Relaxed structures from a DFT study of Cu on As's site in As2Se3 (P21/c)

They can include metastable forms and reference structures, such as a clean host or a free molecule. Learned potentials proposed many of the starting structures, and made any amorphous part.

A periodic cell (As23CuSe36), relaxed in r2SCAN+rVV10 with forces of up to 0.10 eV/Å left:
60
Lattice="0 9.9959 0 0.1042 0 12.0943 12.9675 0 0.0064" pbc="T T T"
As 8.103 6.717 0.143
As 3.762 6.772 0.126
As 12.417 6.773 0.113
Se 0.047 8.841 1.163
Se 4.453 8.811 1.17
Se 8.759 8.763 1.196
Se 1.93 1.994 1.406
Se 6.238 1.979 1.486
Se 10.568 2.008 1.531
Se 6.567 5.881 1.847
Se 10.931 5.869 1.824
Se 2.23 5.956 1.834
As 10.341 7.963 2.845
As 1.639 8.083 2.827
As 5.997 8 2.85
As 0.496 2.972 3.113
As 4.822 3.003 3.193
As 9.268 2.973 3.339
Se 12.714 0.938 4.145
Se 4.195 0.892 4.188
Se 8.601 0.851 4.267
Se 8.943 6.906 4.569
Se 0.273 7.035 4.552
Se 4.574 6.998 4.559
Se 2.037 3.794 4.818
Se 6.378 3.756 4.877
Se 10.733 3.782 5.03
As 7.051 1.697 5.923
As 2.703 1.765 5.902
Cu 12.277 2.295 5.919
As 6.008 8.179 6.165
As 10.319 8.179 6.152
As 1.649 8.29 6.15
Se 6.623 6.127 7.231
Se 11.049 6.133 7.217
Se 2.319 6.234 7.193
Se 8.475 2.884 7.526
Se 4.132 2.978 7.491
Se 12.821 3.403 7.815
Se 0.105 9.118 7.846
Se 8.809 8.992 7.88
Se 4.518 9.079 7.876
As 8.211 6.883 8.894
As 3.882 6.982 8.885
As 12.575 6.995 8.903
As 2.748 1.976 9.234
As 11.327 2.15 9.225
As 7.067 1.912 9.26
Se 6.485 4.035 10.248
Se 2.226 4.099 10.262
Se 10.663 4.163 10.368
Se 6.825 7.928 10.61
Se 2.487 8.01 10.605
Se 11.121 7.986 10.596
Se 8.651 1.145 10.937
Se 4.3 1.159 10.899
Se 12.894 1.257 10.865
As 0.649 3.267 11.93
As 4.958 3.204 11.964
As 9.196 3.196 12.043

A periodic cell (As23CuSe36, charge +2), relaxed in r2SCAN+rVV10 with forces of up to 0.14 eV/Å left:
60
Lattice="0 9.9959 0 0.1042 0 12.0943 12.9675 0 0.0064" pbc="T T T"
As 12.49 6.722 0.124
As 3.867 6.794 0.084
As 8.2 6.885 0.053
Se 8.838 8.905 1.132
Se 0.216 8.771 1.161
Se 4.489 8.829 1.168
Se 1.913 1.919 1.506
Se 10.237 2.177 1.524
Se 6.351 2.024 1.608
Se 6.66 5.963 1.74
Se 2.388 5.865 1.799
Se 10.906 5.936 1.807
As 1.768 7.959 2.826
As 6.107 8.059 2.795
As 10.393 8.068 2.795
As 8.41 2.988 2.866
As 0.553 2.982 3.192
As 4.596 3.068 3.24
Se 4.273 0.89 4.239
Se 8.417 1.028 4.286
Se 12.723 0.989 4.332
Se 0.361 6.913 4.518
Se 8.998 7.048 4.514
Se 4.696 7.103 4.539
Se 2.179 3.771 4.841
Se 6.125 3.977 4.888
Se 11.574 2.452 5.819
As 6.723 1.912 5.935
As 2.704 1.693 5.958
As 1.737 8.164 6.125
As 10.542 8.163 6.054
As 6.06 8.359 6.144
Cu 9.571 1.409 6.491
Se 11.042 6.091 7.137
Se 2.473 6.151 7.193
Se 6.817 6.352 7.175
Se 8.262 3.149 7.477
Se 4.078 2.928 7.574
Se 12.986 3.051 7.683
Se 0.211 8.98 7.832
Se 9.176 9.24 7.782
Se 4.51 9.135 7.857
As 12.621 6.861 8.845
As 8.336 7.164 8.846
As 3.988 7.001 8.867
As 11.452 1.976 9.245
As 6.966 1.994 9.262
As 2.798 1.839 9.351
Se 10.923 4.128 10.223
Se 6.399 4.166 10.185
Se 2.19 3.986 10.297
Se 6.905 8.135 10.535
Se 11.247 7.936 10.567
Se 2.545 7.981 10.576
Se 8.619 1.295 10.857
Se 12.892 1.122 10.984
Se 4.466 1.196 11
As 9.24 3.414 11.794
As 4.995 3.349 11.947
As 0.628 3.172 11.995

A periodic cell (As23CuSe36, charge +4), relaxed in HSE06:
60
Lattice="0 9.9959 0 0.1042 0 12.0943 12.9675 0 0.0064" pbc="T T T"
As 8.156 6.742 0.133
As 3.789 6.78 0.137
As 12.569 6.873 0.086
Se 8.904 8.732 1.245
Se 4.447 8.796 1.21
Se 12.853 8.849 1.426
Se 6.321 1.939 1.451
Se 10.429 2.312 1.568
Se 1.686 2.017 1.66
Se 11.091 5.756 1.692
Se 6.562 5.913 1.769
Se 2.196 5.968 1.796
As 10.559 7.828 2.7
As 1.703 8.019 2.89
As 5.983 7.978 2.858
As 8.697 3.333 2.955
As 4.819 2.96 3.116
As 0.567 3.284 3.365
Se 4.38 0.882 4.225
Se 8.776 1.295 4.302
Se 10.214 4.617 4.485
Se 9.16 6.685 4.621
Se 0.383 6.954 4.61
Se 4.587 7.001 4.574
Se 12.567 1.462 4.838
Se 6.298 3.884 4.812
Se 2.339 3.839 4.875
As 2.882 1.763 5.92
As 6.944 1.854 5.866
Cu 10.343 2.182 5.874
As 1.737 8.172 6.22
As 6 8.177 6.171
As 10.72 8.124 6.359
Se 12.413 2.668 6.815
Se 11.159 6.021 7.337
Se 2.337 6.154 7.305
Se 6.709 6.177 7.258
Se 8.456 2.993 7.447
Se 4.22 2.908 7.592
Se 8.995 8.991 7.82
Se 13.005 8.99 7.819
Se 4.531 9.034 7.883
As 8.314 6.936 8.889
As 3.923 6.959 8.928
As 12.702 6.904 8.979
As 7.137 1.86 9.224
As 2.845 1.847 9.299
As 11.083 1.647 9.512
Se 10.845 3.969 10.133
Se 6.587 3.963 10.202
Se 2.152 3.891 10.368
Se 11.187 7.922 10.593
Se 2.556 8.033 10.623
Se 6.938 7.968 10.607
Se 8.883 1.164 10.846
Se 4.472 1.102 10.903
Se 12.824 1.067 11.024
As 5.06 3.167 11.925
As 9.273 3.349 11.865
As 0.511 3.165 11.991

A periodic cell (As23CuSe36, charge +4), relaxed in DD-RSH-CAM:
60
Lattice="0 9.9959 0 0.1042 0 12.0943 12.9675 0 0.0064" pbc="T T T"
As 8.159 6.74 0.131
As 3.793 6.786 0.136
As 12.579 6.891 0.081
Se 4.454 8.805 1.206
Se 8.9 8.726 1.251
Se 12.85 8.863 1.44
Se 6.314 1.944 1.45
Se 1.706 2.018 1.649
Se 10.424 2.291 1.581
Se 11.103 5.758 1.677
Se 6.564 5.92 1.767
Se 2.2 5.975 1.789
As 10.554 7.817 2.7
As 1.711 8.027 2.888
As 5.983 7.983 2.856
As 8.701 3.317 2.97
As 4.805 2.967 3.115
As 0.564 3.251 3.369
Se 4.372 0.895 4.234
Se 8.713 1.267 4.305
Se 10.239 4.616 4.459
Se 9.171 6.67 4.621
Se 0.391 6.961 4.606
Se 4.587 7.011 4.574
Se 12.61 1.401 4.79
Se 6.283 3.906 4.807
Se 2.346 3.843 4.856
As 2.852 1.774 5.924
As 6.89 1.869 5.872
Cu 10.321 2.121 5.921
As 1.736 8.183 6.218
As 6.003 8.19 6.167
As 10.74 8.115 6.36
Se 12.436 2.594 6.808
Se 11.175 6.011 7.334
Se 2.337 6.161 7.302
Se 6.709 6.189 7.255
Se 8.422 3.009 7.448
Se 4.201 2.925 7.588
Se 9.01 8.987 7.815
Se 13.002 8.992 7.818
Se 4.533 9.04 7.878
As 8.318 6.939 8.887
As 3.917 6.968 8.925
As 12.714 6.902 8.978
As 7.136 1.856 9.23
As 2.836 1.852 9.292
As 11.085 1.667 9.529
Se 6.597 3.96 10.207
Se 10.839 3.983 10.165
Se 2.154 3.901 10.353
Se 11.197 7.935 10.586
Se 2.559 8.043 10.625
Se 6.942 7.968 10.604
Se 4.476 1.113 10.889
Se 8.886 1.162 10.852
Se 12.82 1.078 11.044
As 5.061 3.173 11.924
As 9.267 3.343 11.889
As 0.533 3.174 11.995

A periodic cell (As23CuSe36), relaxed in DD-RSH-CAM:
60
Lattice="0 9.9959 0 0.1042 0 12.0943 12.9675 0 0.0064" pbc="T T T"
As 8.158 6.722 0.149
As 3.817 6.777 0.135
As 12.475 6.803 0.094
Se 0.096 8.846 1.166
Se 4.511 8.803 1.179
Se 8.803 8.755 1.205
Se 1.955 2.047 1.442
Se 6.202 1.969 1.522
Se 10.519 2.082 1.555
Se 6.614 5.897 1.829
Se 10.994 5.906 1.785
Se 2.269 5.993 1.822
As 10.408 7.975 2.821
As 1.685 8.098 2.816
As 6.037 7.986 2.851
As 0.515 3.018 3.117
As 4.828 2.998 3.232
As 9.144 3.031 3.295
Se 12.657 0.999 4.09
Se 4.18 0.913 4.226
Se 8.625 0.922 4.311
Se 0.337 7.066 4.547
Se 9.049 6.901 4.553
Se 4.633 6.993 4.559
Se 6.368 3.739 4.921
Se 2.012 3.788 4.859
Se 10.627 3.951 4.904
As 2.69 1.765 5.923
Cu 12.149 2.367 5.919
As 7.058 1.7 5.954
As 6.046 8.148 6.177
As 10.391 8.142 6.169
As 1.705 8.268 6.164
Se 6.666 6.111 7.243
Se 11.108 6.111 7.225
Se 2.344 6.224 7.211
Se 4.098 2.95 7.516
Se 8.447 2.868 7.575
Se 0.163 9.088 7.84
Se 12.81 3.396 7.894
Se 8.853 8.945 7.856
Se 4.56 9.037 7.871
As 8.257 6.863 8.885
As 3.919 6.959 8.878
As 12.626 6.983 8.89
As 7.05 1.907 9.298
As 2.723 2.005 9.276
As 11.343 2.151 9.314
Se 6.461 4.006 10.288
Se 2.281 4.109 10.326
Se 10.652 4.151 10.416
Se 6.898 7.901 10.605
Se 2.566 7.991 10.604
Se 11.186 7.981 10.572
Se 4.283 1.167 10.915
Se 12.91 1.303 10.947
Se 8.623 1.163 10.968
As 4.939 3.187 11.995
As 0.695 3.305 11.971
As 9.16 3.21 12.059
